First-principles data

At the DFT (r2SCAN) level, monoclinic Cr2Mn (C2/m, #12) (biaxially strained by +3% in the (010) plane, cell otherwise fixed) shows a DOS within ~0.2 eV of E_F of 1.201 states/eV per atom, an elastic strain energy of 39.91 meV per atom and a mean biaxial stress (tension positive) of 18.03 GPa.

At the SOGGA11 level, tetragonal CH4N2Se (P4/nmm, #129) (under an applied pressure of 0.5 GPa) shows an electron effective mass m* of 1.05 mₑ.

At the DFT (r2SCAN) level, tetragonal La3Cr2N6 (I4/mmm, #139) (ferromagnetic (100) planes stacked antiferromagnetically) shows a magnetization M of 0.00 μB/atom.

At the Stillinger-Weber (force field) level, Cd4Hg2SeSTe4 (C222) (-0.5% biaxial strain in the (001) plane) shows an elastic strain energy of 0.341 meV per atom and a mean biaxial stress (tension positive) of -0.352 GPa.

According to SCAN, tetragonal AuZrP2 (P4/nmm, #129) (remark: doubtful: it includes the strain energy of another functional's geometry) has a formation enthalpy of -0.63 eV/atom.

According to DSH, Cs3NbO2S2 (Imm2) (on the lattice of Cs3VO2S2) has a computed E_g of 5.55 eV.

According to DFT (r2SCAN), monoclinic Ir4Mn (C2/m, #12) (under an applied pressure of 8 GPa) has a magnetization M of 0.00 μB/atom.

According to DFT (LDA), trigonal CoIr2In3 (P-3m1, #164) has a DOS within ~0.2 eV of E_F of 0.542 states/eV per atom, a spin polarization P close to the Fermi level of 33.28 % and a max. atomic spin moment m_s of 0.568 μB.

According to GLLB-SC, monoclinic B6As5Sb (Cm, #8) (biaxially strained by +2% in the (001) plane, cell otherwise fixed) has a harmonic mean of the directional hole effective masses of 0.246 mₑ.

At the DFT-PBEsol level, WTi3O8 (Immm) (-2.4% biaxial strain in the (001) plane) shows a magnetization M of 0.01 μB/atom.

According to DFT-PBEsol, PtNi2Ga (I-4m2) (at 7.5 GPa) has a DOS within ~0.2 eV of E_F of 1.204 states/eV per atom and a mean Fermi velocity ⟨v_F⟩ of 2.255 10⁵ m/s.

At the r2SCAN+rVV10 level, cubic NCl (Fm-3m, #225) shows a DOS within ~0.2 eV of E_F of 0.516 states/eV per atom, a mean Fermi velocity ⟨v_F⟩ of 12.09 10⁵ m/s and an energy per atom referenced to the P-1 structure of 2510 meV per atom.

At the PET-OMat-S (machine-learned potential) level, orthorhombic Ga6AlPSb6 (Imm2, #44) (-1% (001) biaxial strain) shows an average volume per atom of 28.2 Å^3/atom.

According to DFT-PBEsol, Hf3Ta5N8 (Amm2) (remark: without LO-TO splitting) has a highest-frequency Γ mode without LO–TO splitting of 668 1/cm.

At the PET-OMAD-S+D3(BJ) (machine-learned potential) level, monoclinic SbI2 (C2/m, #12) shows a G_VRH of 9.14 GPa, an E_VRH of 24.04 GPa and a Poisson's ratio (Voigt–Reuss–Hill average) of 0.316.

According to r2SCAN50, monoclinic ordered InP0.375Sb0.625 (Cm, #8) (Cm ordering, 54% unlike pairs) has a computed lowest direct bandgap of 2.380 eV.

According to DFT (LDA), orthorhombic ordered Zr2AuZn0.75Hg0.25 (Immm, #71) has a DOS within ~0.4 eV of E_F of 0.912 states/eV per atom.

According to optPBE-vdW, trigonal SnY4S7 (P-3m1, #164) (under an applied pressure of 1 GPa) has an average volume per atom of 25.2 Å^3/atom.

According to DFT-PBEsol, orthorhombic AgSbS (Pnma, #62) has a lowest optical-branch frequency at the BZ center (negative for an imaginary mode) of 17.35 1/cm.

At the DFT-PBEsol level, rhombohedral LaInTeSe (R3m, #160) shows a formation enthalpy of -1.15 eV/atom.

According to optPBE-vdW, BaHfAs2O8 (P-3m1) has an electron effective mass m* of 0.48 mₑ.

At the DFT-PBEsol level, rhombohedral InGa3BP5 (R3m, #160) shows a lowest optical-branch frequency at the BZ center (negative for an imaginary mode) of 47.80 1/cm.

According to DFT (r2SCAN), cubic AgAuSn (F-43m, #216) has a unit cell dimension a of 6.451 Å, a volumetric mass density of 10.48 g/cm^3 and an average nearest-neighbour interatomic distance of 2.793 Å.

According to r2SCAN+rVV10, trigonal TlNiRhCl6 (P-31m, #162) has an average volume per atom of 25.5 Å^3/atom.

According to DFT (r2SCAN), rhombohedral LAO (-1% (10-10) biaxial strain) has an elastic strain energy of 3.098 meV per atom and a mean biaxial stress (tension positive) of -4.439 GPa.

At the DFT-PBEsol level, tetragonal Co2FePtNi2 (P4mm, #99) shows a formation enthalpy of 0.00 eV/atom.

According to BEEF-vdW, MnFe2Si3 (Cmmm) has a DOS within ~0.2 eV of E_F of 0.583 states/eV per atom, a spin polarization P close to the Fermi level of -54.01 % and a max. atomic spin moment m_s of 1.717 μB.

At the hybrid DFT (HSE06) level, tetragonal RhCo3Ni2Ga6 (I4/mmm, #139) shows a DOS within ~0.4 eV of E_F of 0.216 states/eV per atom, a spin polarization P close to the Fermi level of 4.36 % and a max. atomic spin moment m_s of 1.572 μB.

At the LDA (VWN) level, AlB2-type CrB2 (P6/mmm) shows a DOS within ~0.2 eV of E_F of 0.876 states/eV per atom, a mean Fermi velocity ⟨v_F⟩ of 2.777 10⁵ m/s, a spin polarization P close to the Fermi level of 39.54 % and a max. atomic spin moment m_s of 0.336 μB. As measured, CrB2 (P6/mmm) has an ordered moment of 0.5 μB (for Cr, in a cycloidal order, by neutron scattering, on a very thin sample).

At the PBEsol+SOC level, tetragonal La2Ni3MnGe4 (P-4m2, #115) shows a DOS within ~0.2 eV of E_F of 0.621 states/eV per atom, a max. atomic spin moment m_s of 3.126 μB and a maximum on-site orbital magnetic moment (absolute value) of 0.015 μB.

According to DFT (LDA), W3ReS7Te (P3m1) has a DOS within ~0.4 eV of E_F of 0.299 states/eV per atom.

According to BLYP, tetragonal BaSrPt (P4/nmm, #129) has a formation enthalpy of -0.82 eV/atom.